Calculated properties

Within MACE-MPA-0 (machine-learned potential), SnGe2Se3 (C2/m) (+0.75% biaxial strain in the (010) plane) is found to have a volume of 24.4 Å³ per atom.
Within PBEsol, cubic PtSb (F-43m, cubic) is found to have a density of states within about 0.2 eV of the Fermi level of 0.685 states/eV per atom, a mean Fermi velocity of 8.098 10⁵ m/s and an energy relative to the P63/mmc structure of 366.6 meV/atom.
Hg4Zn4S3Te5 (P3m1) (+1.2% uniaxial strain along [1-100]) was studied in Stillinger-Weber (force field), where its energy relative to the unstrained cell equals 0.606 meV/atom and its uniaxial stress, positive in tension equals 0.597 GPa.
Within PBEsol, Sr2SnZrO6 (P4/mmm) is found to have a volume of 13.8 Å³ per atom.
tetragonal SnInCu6 (P4/mmm, tetragonal) (-0.5% biaxial strain in the (001) plane) was studied in PET-OMAD-S (machine-learned potential), where its volume equals 13.7 Å³ per atom.
Sc4InN5 (Immm) (+1.2% uniaxial strain along [001]) was studied in r2SCAN, where its electron effective mass equals 0.34 electron masses.
rhombohedral ordered Sc0.8Ga0.2N (R-3m, rhombohedral) was studied in PBEsol (remark: doubtful), where its mean electronic relative permittivity equals 10.78 and its long-wavelength refractive index (mean over directions) equals 3.284.
Within LDA, cubic InAgLi2 (F-43m, cubic) is found to have a volume of 16.3 Å³ per atom. Experimentally, InAgLi2 (F-43m) has a volume of 17.74 Å³/atom (diffraction).